- Ga₆N₂P₃As (No. 156), +2% equibiaxial strain in (0001): r2SCAN-L V/N 18.2 Å3/atom
- LaZnAl (No. 44), -2% equibiaxial strain in (001): SevenNet-0 (machine-learned potential) lowest zone-center optical phonon frequency (negative if imaginary) 37.03 1/cm
- ZnCd₃Se₄ (No. 215): DFT-HSE06 calculated band-gap energy 1.70 eV
- fcc ErH₂, +1% equibiaxial strain in (110): SevenNet-0 (machine-learned potential) V/N 11.4 Å3/atom [experiment: unstrained ErH2 (Fm-3m): volume 11.20 Å³/atom (diffraction)]
- Rb₂NaGaI₄ (No. 10), 4 GPa: DFT-PBEsol (remark: without LO-TO splitting) highest optical phonon frequency at Γ 174 1/cm
- LiHfPdGa (No. 216): RPA@r2SCAN formation energy per atom -0.62 eV per atom
- Ga₄AlP₄As (No. 44): MACE-MPA-0 (machine-learned potential) lowest zone-center optical phonon frequency (negative if imaginary) 68.81 1/cm
- BaAl₂PtSi (No. 107): PET-OMAD-S (machine-learned potential) formation energy per atom -0.71 eV per atom